Computed values

B3 calcium selenide was studied in GW (G₀W₀@r2SCAN), where its calculated band gap equals 4.72 eV. In the lab, CaSe (NaCl type, Fm-3m) shows a band gap of 3.85 eV (single crystal, 2 K, indirect, X conduction band to Gamma valence band).

RbKBaSrBr6 (R3) was studied in DD-r2SCANH, where its calculated band gap equals 7.61 eV.

Within r2SCAN, Fr<sub>3</sub>CsPt<sub>2</sub>H<sub>4</sub> (Amm2) (+3% biaxial strain in the (100) plane) is found to have a calculated band gap of 1.57 eV.

Within evGW@r2SCAN, Cu<sub>4</sub>SnSiS<sub>6</sub> (Cm) is found to have a calculated band gap of 1.22 eV. Measurements on Cu2Sn0.5Si0.5S3 (alloy, Cc) find a band gap of 1.4 eV.

Rb2Zn2OSe2 (C2/m) (+2% uniaxial strain along [100], other dimensions held) was studied in DD-r2SCANH, where its calculated band gap equals 3.79 eV.

Sr2In2PAs (P-6m2) was studied in HSE06, where its calculated band gap equals 0.00 eV.

Within PBEsol+DMFT, MgScCo<sub>3</sub>Ni (R3m) is found to have a calculated band gap of 0.00 eV.

Sr<sub>2</sub>Sb (I4/mmm) was studied in HSEsol, where its calculated band gap equals 0.00 eV.

CaLaInSn (F-43m) was studied in PBEsol, where its calculated band gap equals 0.00 eV.

MgZnP (C2/m) was studied in PBEsol+D3(BJ), where its calculated band gap equals 0.00 eV.

PtPd<sub>3</sub>Ge<sub>2</sub>Si<sub>2</sub> (Amm2) (on the lattice of PtNi3Ge2Si2) was studied in TASK, where its calculated band gap equals 0.00 eV.

Within evGW0@PBEsol, NaBrF<sub>2</sub> (P6<sub>3</sub>/mmc) is found to have a calculated band gap of 5.62 eV.

Within HSE06, Cu<sub>2</sub>InGaO<sub>4</sub> (Pnnm) is found to have a calculated band gap of 2.02 eV.

Within BEEF-vdW, TaCoRh<sub>2</sub> (P4/mmm) is found to have a calculated band gap of 0.00 eV.

Within DD-r2SCANH, Na<sub>2</sub>CdSTe (P3m1) (+1.12% shear strain between [1-100] and [0001]) is found to have a calculated band gap of 2.82 eV.

CuAl<sub>2</sub>AsS<sub>2</sub> (I-4m2) was studied in HSE06, where its calculated band gap equals 2.02 eV.